## technetium tribromide (space group P-62m, No. 189)
r2SCAN+rVV10 results
density: 5.14 g/cc
signed distance to the hull of all other phases (positive above): 40 meV/atom

## MnZn2As2 (space group I-42m)
r2SCAN+rVV10 results
density: 5.56 g/cc
signed distance to the hull of all other phases (positive above): 42 meV/atom
E_coh: 2.83 eV/atom
total DOS at the Fermi energy: 0.00 per eV per atom

## CoNaN (space group Cmcm, No. 63)
r2SCAN results
density: 4.00 g/cc
E_coh: 3.49 eV/atom

## AgLuSe2 (space group R3m, No. 160)
HSE06 results
calculated bandgap energy: 1.73 eV

## BiLi4KI2 (space group R3m, No. 160)
r2SCAN+rVV10 results
density: 3.60 g/cc
signed distance to the hull of all other phases (positive above): 78 meV/atom
E_coh: 2.60 eV/atom

## Al3Rh4Sc (space group Im-3m, No. 229)
r2SCAN results
enthalpy of formation: -1.15 eV/atom

## NiCuLi2O4 (space group I-4m2, No. 119)
r2SCAN results
total magnetic moment per atom: 0.00 μ_B/atom

## Heusler MnNi2Sb
r2SCAN results
average volume per atom: 13.7 Å^3/atom
observed: volume 13.50 Å³/atom (diffraction)

## rhombohedral lanthanum aluminate (space group R-3c, No. 167)
r2SCANh results
calculated Eg^dir: 5.28 eV
density: 6.55 g/cc
signed distance to the hull of all other phases (positive above): -73 meV/atom
observed: band gap 5.6 eV (single crystal, optical measurement), density 6.51 g/cm³ (pseudocubic perovskite, single crystal, 298 K)

## AuAgCs2Cl6 (space group I4cm, No. 108)
r2SCAN with spin-orbit coupling results
VBM spin splitting (r2SCAN): 0.000 meV
r2SCAN Rashba coefficient αR at the valence band maximum: 0.01 eV Å
conduction-band-edge spin splitting calculated with r²SCAN: 0.000 meV
r2SCAN Rashba coefficient αR at the CBM: 0.00 eV Å
ΔE_valley (VBM, r2SCAN): 0.000 meV

## Th2Ni3S2 (space group R-3m)
r2SCAN results
total magnetic moment per atom: 0.00 μ_B/atom

## Ba2Zn2Te3F2 (space group I-4m2)
r2SCAN results
average volume per atom: 27.3 Å^3/atom